DFT results

We ran r2SCAN meta-GGA on CaIn₂O₄ (Fd3̄m) and found that its volume is 14.3 Å³ per atom.
When CsCl-type Mg₀.₅Hg₀.₅ is calculated with GGA-PBE, the volume is 21.5 Å³ per atom. In the lab, Mg0.5Hg0.5 (Pm-3m) shows a volume of 20.35 Å³/atom (diffraction).
When TlCu₂ICl₂ (P2₁/m) is calculated with r2SCAN+rVV10, the volume is 24.5 Å³ per atom.
We ran r2SCAN meta-GGA on CeEuRu₆B₄ (Pmmm) and found that its volume is 13.2 Å³ per atom.